{"formula": "Sn3Bi2", "sg": "R-3m", "xc": "r²SCAN+rVV10", "calculated density [g/cc]": 8.46, "decomposition energy (negative if stable) [meV per atom]": 77, "cohesive energy per atom [eV atom⁻¹]": 3.02, "electronic density of states at the Fermi level N(E_F) [per eV per atom]": 0.50}
{"formula": "SrNbWO6", "sg": "Pmn21", "xc": "r²SCAN", "calculated density [g/cc]": 6.48, "decomposition energy (negative if stable) [meV per atom]": 37, "cohesive energy per atom [eV atom⁻¹]": 6.54, "electronic density of states at the Fermi level N(E_F) [per eV per atom]": 0.16}
{"formula": "NiPdP", "sg": "P6̄2m, #189", "xc": "r²SCAN", "calculated density [g/cc]": 8.70, "decomposition energy (negative if stable) [meV per atom]": 47, "cohesive energy per atom [eV atom⁻¹]": 4.51, "electronic density of states at the Fermi level N(E_F) [per eV per atom]": 0.62}
{"formula": "LaBN₂", "sg": "P1̄, #2", "xc": "r²SCAN+rVV10", "calculated density [g/cc]": 5.85, "decomposition energy (negative if stable) [meV per atom]": -13, "cohesive energy per atom [eV atom⁻¹]": 6.65}
{"formula": "scandium(III) oxide", "sg": "R3̄c, #167", "xc": "r²SCAN+rVV10", "calculated density [g/cc]": 3.95, "cohesive energy per atom [eV atom⁻¹]": 7.27, "expt.": "Sc2O3 (Ia-3): density = 3.88 g/cm³, cohesive energy = 7.03 eV per atom (with the zero-point motion left in, extrapolated to 0 K, from enthalpies of formation and atomisation)"}
{"formula": "Ge₂MoS₇", "sg": "P2₁/m, #11", "xc": "r²SCAN+rVV10", "calculated density [g/cc]": 3.92, "decomposition energy (negative if stable) [meV per atom]": 170, "cohesive energy per atom [eV atom⁻¹]": 3.93, "electronic density of states at the Fermi level N(E_F) [per eV per atom]": 0.17}
{"formula": "Ag2CoGe2Te5", "sg": "Pca21", "xc": "r²SCAN+rVV10", "calculated density [g/cc]": 7.10, "decomposition energy (negative if stable) [meV per atom]": 57, "cohesive energy per atom [eV atom⁻¹]": 3.25, "electronic density of states at the Fermi level N(E_F) [per eV per atom]": 0.10}
{"formula": "Pt₂GaSe₅F", "sg": "Cmc2₁, #36", "xc": "r²SCAN+rVV10", "calculated density [g/cc]": 7.82, "decomposition energy (negative if stable) [meV per atom]": 25, "cohesive energy per atom [eV atom⁻¹]": 4.13, "electronic density of states at the Fermi level N(E_F) [per eV per atom]": 0.03}
{"formula": "K6BeSi8", "sg": "Pa-3", "xc": "r²SCAN", "calculated density [g/cc]": 1.61, "decomposition energy (negative if stable) [meV per atom]": 58, "cohesive energy per atom [eV atom⁻¹]": 3.14}
{"formula": "VPdAu", "sg": "C2/m, #12", "xc": "r²SCAN", "calculated density [g/cc]": 12.71, "cohesive energy per atom [eV atom⁻¹]": 4.31, "electronic density of states at the Fermi level N(E_F) [per eV per atom]": 0.331}
{"formula": "Co5Ge", "sg": "C2/m", "xc": "r²SCAN", "calculated density [g/cc]": 8.99, "decomposition energy (negative if stable) [meV per atom]": 40, "cohesive energy per atom [eV atom⁻¹]": 4.58, "electronic density of states at the Fermi level N(E_F) [per eV per atom]": 0.68}
{"formula": "Li2MgTi3Sb2Te3", "sg": "P63mc", "xc": "r²SCAN", "calculated density [g/cc]": 5.24, "decomposition energy (negative if stable) [meV per atom]": 90, "cohesive energy per atom [eV atom⁻¹]": 3.59, "electronic density of states at the Fermi level N(E_F) [per eV per atom]": 0.14}